Simulation summary

PBEsol+SOC gives K3OsS4 (space group I4/mmm) a calculated VBM–CBM gap of 0.0 eV. r2SCAN+rVV10 predicts that Ag₅Cu₃ (space group #10) has a calculated VBM–CBM gap of 0.0 eV. DFT-HSE06 gives RbCuWO4 (space group I-4) (-1.5% biaxial strain in the (001) plane) a calculated VBM–CBM gap of 3.2 eV. DSH gives CO₂ (space group #167) a calculated VBM–CBM gap of 12.2 eV. MS-PBEl predicts that Si₄H₈N₂S₂ (space group #15) (-1% biaxial strain in the (100) plane) has a calculated VBM–CBM gap of 3.6 eV. DFT-HSE06 predicts that SrAgAs (space group #109) has a calculated VBM–CBM gap of 0.3 eV. DFT-r2SCAN predicts that AuPTe (space group #8) (+2.4% uniaxial strain along [010]) (remark: doubtful: it relaxed to a cell whose proportions differ from the given one's by over 8%) has a calculated VBM–CBM gap of 0.0 eV. optB88-vdW gives Sb₆S₄Se₂Te₃ (space group #8) a calculated VBM–CBM gap of 0.4 eV. TPSSh predicts that ZnTe (space group P6422) (at 2 GPa) has a calculated VBM–CBM gap of 1.3 eV. Experiment gives ZnTe (F-43m) at ambient pressure a band gap of 2.3 eV (300 K). DFT-PBEsol gives MgZnMo₂O₈ (space group #3) (+0.75% shear strain between [010] and [001]) a calculated VBM–CBM gap of 2.4 eV. DFT-HSE06 gives YPdAu₄ (space group #216) a calculated VBM–CBM gap of 0.0 eV. HSE12s+SOC gives SiCl₂F₃Br (space group #64) (at 0.5 GPa) a calculated VBM–CBM gap of 3.7 eV. DFT-HSE06 predicts that SrCu2GeSe4 (space group I-42m) has a calculated VBM–CBM gap of 1.0 eV. TPSSh gives C₂₀Br₁₄N₄ (space group #2) (at 3 GPa) a calculated VBM–CBM gap of 1.8 eV. DFT-PBEsol gives TiMo₂AlC₂ MAX phase a calculated VBM–CBM gap of 0.0 eV. TASK gives Te (space group R-3) (at 0.5 GPa) a calculated VBM–CBM gap of 1.3 eV. When Te (hexagonal, P3121) at ambient pressure is measured, the band gap is 0.34 eV. DFT-HSE06 gives UCuAs2 (space group P4/nmm) a calculated VBM–CBM gap of 0.0 eV. HSE12s predicts that PtTe₂ (space group #164) (+2% biaxial strain in the (0001) plane) has a calculated VBM–CBM gap of 0.0 eV. Measurements on PtTe2 (layered 1T, P-3m1) find a band gap of 0.5 eV (monolayer, scanning tunneling spectroscopy). GW (G0W0@PBEsol) predicts that Rb₂CaMgSb₂ (space group #115) (+1% uniaxial strain along [001], other dimensions held) has a calculated VBM–CBM gap of 1.8 eV. sX-LDA predicts that SeS (space group #5) has a calculated VBM–CBM gap of 2.0 eV. DFT-HSE06 predicts that In3Ga4SbAs6 (space group Cm) has a calculated VBM–CBM gap of 0.3 eV. PBE0 gives ilmenite-type LiNbO₃ (space group #148) a calculated VBM–CBM gap of 6.3 eV. As measured, LiNbO3 (ferroelectric, R3c) has an optical gap of 3.78 eV (direct, optical absorption). DFT-PBEsol predicts that SrLi2Cu (space group Cmcm) has a calculated VBM–CBM gap of 0.0 eV. DFT-HSE06 predicts that La₆GdSe₈ (space group #225) (-3.6% biaxial strain in the (001) plane) has a calculated VBM–CBM gap of 0.0 eV.